Ge2S3Se, two-dimensional structure, at the lattice parameters of Sn2S3Se / HSE06@PBE / theoretical Eg 1.17 eV
SeSnTe, two-dimensional structure / HSEsol / theoretical Eg 0.00 eV
S2SeSn3 (space group No. 71) / PBE / theoretical Eg 0.00 eV
AgAs2Sn2 (space group No. 166) / LAK / theoretical Eg 0.00 eV
HfS2Se2W (space group No. 156), at 0.5 gigapascals / vdW-DF-cx / theoretical Eg 0.00 eV
chalcopyrite As2BeSn (space group No. 122), -0.5% [110] uniaxial strain / PBE0@PBE / theoretical Eg 1.78 eV
BaCaTi2O6 (space group Fm-3m), +3% biaxial strain in the (110) plane / PBEsol / theoretical Eg 1.60 eV
willemite-II N4Si3, at 12 gigapascals / PBE0@PBE / theoretical Eg 6.31 eV [lab value: N4Si3 (amorphous) at ambient pressure: band gap = 5.0 eV (stoichiometric)]
PtS2Se2Ti (space group No. 164), (0001) plane strained biaxially by +1% / LDA / theoretical Eg 0.00 eV
Ge7Si6Sn (space group No. 5), (100) biaxial strain, ε∥ = +1%, ε⊥ = 0 / HSE06@PBE / theoretical Eg 0.98 eV
monoclinic O2Zr (space group No. 14) / LDA / theoretical Eg 3.46 eV [lab value: band gap = 5.5 eV]
Cr3Si-type PtV3, +3% [001] uniaxial strain / PBE / theoretical Eg 0.00 eV [lab value: unstrained PtV3 (Pm-3n): band gap = 0 eV (a metal, no gap)]
Sr3Zr2O7 (space group I4/mmm) / SCAN / theoretical Eg 3.71 eV
LaLuO3 (space group No. 156), (0001) plane strained biaxially by -0.75% / GW (G0W0 from PBE) (remark: doubtful: the result may have an error that comes from the set-up or the analysis) / theoretical Eg 4.51 eV [lab value: LaLuO3 (Pnma): optical gap = 5.6 eV (at an unstated temperature, on a single crystal)]
In8SeSTe6 (space group Cmm2), +3% uniaxial strain along [010], other dimensions held / PBE (remark: doubtful: the gap is so narrow that the bands may be crossed or inverted) / theoretical Eg 0.10 eV
KO6ScTi2 (space group No. 38) / PBE / theoretical Eg 2.50 eV
alpha-cristobalite GeO2 / PBEsol+D3(BJ) / theoretical Eg 3.18 eV [lab value: GeO2 (rutile, P42/mnm): band gap = 4.6 eV (single crystal, spectroscopic ellipsometry)]
Co7Ta6 (space group No. 166), [11-20]–[1-100] shear strain: +2.25% / PBEsol / theoretical Eg 0.00 eV
theta-Al2O3, -2% [001] uniaxial strain / HSE06@PBE / theoretical Eg 6.60 eV [lab value: unstrained Al2O3 (θ, C2/m): band gap = 7.4 eV]
Cd2SSe (space group P-4m2), -3.6% biaxial strain in the (001) plane, other dimensions held / PBE / theoretical Eg 0.81 eV
GaIn3O6 (space group No. 146), (0001) plane strained biaxially by -1.2% / HSEsol / theoretical Eg 2.70 eV
MoS2, two-dimensional structure, biaxially strained in plane by -1.2% / HSE06@PBE / theoretical Eg 2.32 eV
Mo2Si6W (space group No. 21), -1.6% [001] uniaxial strain / PBEsol / theoretical Eg 0.00 eV
Ti2Nb2CN3 (space group Pmmm), +1% uniaxial strain along [010] / optB88-vdW / theoretical Eg 0.00 eV
BiCs3 (space group No. 225) / HSE06 / theoretical Eg 0.74 eV [lab value: band gap = 0.55 eV (β)]
HfO2 (space group P42/nmc), +3% uniaxial strain along [100] / LDA / theoretical Eg 4.43 eV [lab value: unstrained HfO2 (phase not stated): band gap = 5.65 eV (300 K)]
Ge2HfO8Si (space group No. 65) / PBE / theoretical Eg 2.35 eV
CsRb3Se6 (space group No. 8) / HSE06@PBE (remark: doubtful: the step to a band edge, which was taken from another method's bands, may not hold here) / theoretical Eg 1.45 eV
Li2O6SbTa (space group No. 148) / LDA / theoretical Eg 3.02 eV
MgCdTe2 (space group P-4m2), -2.4% uniaxial strain along [001], other dimensions held / HSE06@PBE / theoretical Eg 2.16 eV
GeSi3TiZr (space group No. 5) / r²SCAN / theoretical Eg 0.00 eV
AgTe3 (space group No. 160) / PBEsol / theoretical Eg 0.00 eV [lab value: AgTe3 (phase not stated): band gap = 0 eV (a metal, no gap)]